compound  space group  functional  density of states within about 0.2 eV of the Fermi energy [states/eV per atom]  spin polarization ratio near the Fermi energy [%]  maximum atom-resolved spin moment [μ_B]  experiment
Co2RbSe2  I4/mmm  DFT-PBEsol  0.811  34.36  0.791  ordered moment = 0.59 μB (single crystal, for Co, SQUID-VSM magnetisation)